Computed values

GGA-PBEsol run on SnSi3 [R3m], +1% uniaxial strain along [11-20] finished: cell volume per atom = 23 Å3/atom
PET-OMAD-S (machine-learned potential) run on CsTlCl3 [Fm-3m] finished: cell volume per atom = 34 Å3/atom
MACE-MPA-0+D3(BJ) (machine-learned potential) run on tetragonal YTaO4 [P-4m2, tetragonal] finished: cell volume per atom = 11 Å3/atom; vs experiment: YTaO4 (P2/c): volume 12.25 Å³/atom (diffraction)
GGA-PBEsol run on trigonal TiCrAlC [P3m1, trigonal], +3% uniaxial strain along [0001] finished: cell volume per atom = 12 Å3/atom
rev-vdW-DF2 run on trigonal Sc2GeSb2S7 [P-3m1, trigonal] finished: cell volume per atom = 22 Å3/atom
PET-MAD-S 1.6 (machine-learned potential) run on tetragonal BaPbTi2O6 [P4/mmm, tetragonal] finished: cell volume per atom = 12 Å3/atom
PW91 run on cubic ordered CsI0.75Br0.25 [Im-3m, cubic], at 6 GPa finished: cell volume per atom = 37 Å3/atom
GFN1-xTB (tight binding) run on triclinic ordered Si0.5Ge0.5 [P1, triclinic], at 10 GPa finished: cell volume per atom = 19 Å3/atom
r²SCAN run on LaScTa2Se8 [Cm] finished: cell volume per atom = 28 Å3/atom
PET-OMAD-S (machine-learned potential) run on Ti2SeS [Imm2], +1.5% biaxial strain in the (100) plane finished: cell volume per atom = 16 Å3/atom
optB88-vdW run on AuCuSn2 [P3m1], -3.6% biaxial strain in the (0001) plane finished: cell volume per atom = 21 Å3/atom
GGA-PBE run on trigonal Co2Ni2Cu4Al7 [P3m1, trigonal], -1.2% biaxial strain in the (0001) plane finished: cell volume per atom = 14 Å3/atom
GGA-PBEsol run on monoclinic Ag2PbSnS4 [C2/m, monoclinic] finished: cell volume per atom = 20 Å3/atom
AM05 run on trigonal Sn2CGe [P3m1, trigonal], +1% uniaxial strain along [0001] finished: cell volume per atom = 22 Å3/atom
SevenNet-l3i5 (machine-learned potential) run on orthorhombic CoCdO3 [Pnma, orthorhombic] finished: cell volume per atom = 11 Å3/atom
GGA-PBEsol run on tetragonal Cs2LiBiBr6 [P4/mmm, tetragonal] finished: cell volume per atom = 36 Å3/atom
GGA-PBEsol run on alpha-Zr2N2S, -1.2% biaxial strain in the (11-20) plane finished: cell volume per atom = 14 Å3/atom; vs experiment: unstrained Zr2N2S (P-3m1): volume 14.43 Å³/atom (diffraction)
GGA-PBE run on rhombohedral AgCo7O8 [R-3m, rhombohedral] finished: cell volume per atom = 10 Å3/atom
PBE+D3 run on cubic Na2O [Pn-3m, cubic] finished: cell volume per atom = 21 Å3/atom; vs experiment: Na2O (Fm-3m): volume 14.25 Å³/atom (diffraction)
rev-vdW-DF2 run on cubic CdIn [Pm-3m, cubic] finished: cell volume per atom = 25 Å3/atom
GGA-PBE run on LN-type ZnSnO3 finished: cell volume per atom = 12 Å3/atom
PET-MAD-S 1.6 (machine-learned potential) run on Sn5GeSi10 [P2], +1% biaxial strain in the (100) plane finished: cell volume per atom = 25 Å3/atom
PW91 run on trigonal ordered CdPbS1.5Se0.5 [P3m1, trigonal] finished: cell volume per atom = 31 Å3/atom
GGA-PBE run on tetragonal AgIn2 [I4/mmm, tetragonal], at 0.5 GPa finished: cell volume per atom = 23 Å3/atom; vs experiment: AgIn2 (I4/mcm) at ambient pressure: volume 22.17 Å³/atom (diffraction)
PET-OMat-S (machine-learned potential) run on trigonal Cs2PdC2 [P-3m1, trigonal], at 1 GPa finished: cell volume per atom = 29 Å3/atom; vs experiment: Cs2PdC2 (P-3m1) at ambient pressure: volume 29.02 Å³/atom (diffraction)
SevenNet-l3i5 (machine-learned potential) run on Al2AsSb [P-4m2], +2% biaxial strain in the (001) plane finished: cell volume per atom = 28 Å3/atom
SevenNet-l3i5+D3(BJ) (machine-learned potential) run on hexagonal InS [P-6m2, hexagonal] finished: cell volume per atom = 27 Å3/atom; vs experiment: InS (Pnnm): volume 23.29 Å³/atom (diffraction)
GGA-PBEsol run on tetragonal La2FeVO6 [P4/mmm, tetragonal] finished: cell volume per atom = 11 Å3/atom
LDA run on monoclinic GeSiCSn [Cm, monoclinic], at 20 GPa finished: cell volume per atom = 14 Å3/atom
GGA-PBEsol run on BaLa2HfO6 [R32], at 6 GPa finished: cell volume per atom = 16 Å3/atom
GGA-PBEsol run on tetragonal WP [I41md, tetragonal], +2% uniaxial strain along [100] finished: cell volume per atom = 14 Å3/atom; vs experiment: unstrained WP (Pnma): volume 14.39 Å³/atom (diffraction)
MACE-MPA-0 (machine-learned potential) run on tetragonal ordered Ge0.75Sn0.25 [P-4m2, tetragonal], -1% biaxial strain in the (100) plane finished: cell volume per atom = 26 Å3/atom